First-principles data

1. Co3 O6 Y1 (No. 12), C substituting for O (C_{O}), site 4i at 0.23 0 0.69, in equilibrium with the phases into which the crystal would decompose: r2SCAN with HSE06 band edges charge-state -2 formation energy (EF at the VB maximum) 14.68 eV
2. Ga1 P1, defect pair of S substituting for P and Zn substituting for Ga (S_{P}–Zn_{Ga}): r²SCAN lowest energy found at a separation of 4.52 Å relative to the nearest-neighbor pair (charge state 0) 0.32 eV
3. Ho1 Na1 Se2 (0001) (No. 166), outermost layer a half-occupied layer of Na, subsurface Se: r2SCAN+rVV10 Na surface-atom displacement along the outward normal, referenced to the slab center -0.43 angstrom
4. vacancy-ordered double perovskite K2PtBr6 (331), outermost layer 2 Br (out of KBr3), subsurface KBr (out of KBr3) and Pt, from the bulk band edges: HSE06 electron affinity 5.28 eV
5. alpha-HgS (10-12), outermost layer S, subsurface Hg, from the bulk band edges: r2SCAN+rVV10 electron affinity 4.47 eV
6. Sr6SnO8 (Fm-3m), interstitial Sr: HSE06 (remark: further charges may be stable) (2+/+) thermodynamic transition level above the valence band edge 3.82 eV, (2+/+) thermodynamic transition level below the conduction band edge 0.15 eV, (+/0) thermodynamic transition level above the valence band edge 3.93 eV, (+/0) thermodynamic transition level below the conduction band edge 0.04 eV
7. Ba1 Cu1 Se1 Te2 Y1 (No. 63), Fe substituting for Cu (Fe_{Cu}): r2SCAN+rVV10 with HSE06 band edges number of unpaired electrons in the +1 charge state 4, number of unpaired electrons in the 0 charge state 3
8. Ba1 La2 O4 (No. 227), Ba monovacancy (V_{Ba}): r2SCAN with HSE06 band edges ZPL (e⁻ capture at q = -1) 3.47 eV, lattice relaxation energy for electron capture by the -1 charge state 1.20 eV, mean energy of the phonons coupled to electron capture by a center of charge -1 41 meV, lower bound on the Huang–Rhys factor S for electron capture in charge state -1 29.0, classical barrier for nonradiative electron capture in the -1 charge state 1.08 eV, PL peak position for radiative electron capture by the -1 charge state 2.28 eV
9. Y1.5In0.5O3 (No. 206), randomly mixed alloy: HSE06 calculated bandgap energy 4.49 eV [lab value: Y1.5In0.5O3 (alloy, Ia-3): band gap = 4.7 eV (film, UV-vis transmission)]
10. La1 O6 Y3 (001) (No. 5), outermost layer YO3, subsurface 2 Y, from the bulk band edges: HSE06 electron affinity 0.52 eV
11. rhombohedral Bi2Se3 (R-3m), As on Se's site, site 6c at 0 0 0.21: r2SCAN+rVV10 with HSE06 band edges (remark: further charges may be stable) (+/-) thermodynamic transition level above the valence band edge 0.04 eV, (+/-) thermodynamic transition level below the conduction band edge 0.78 eV
12. Li3 N4 Nb1 Sr2 (010) (No. 58), outermost layer a half-occupied layer of N, subsurface a half-occupied layer of Sr, a half-occupied layer of N and Li2Nb: r²SCAN N surface-atom displacement along the outward normal, referenced to the slab center -0.38 angstrom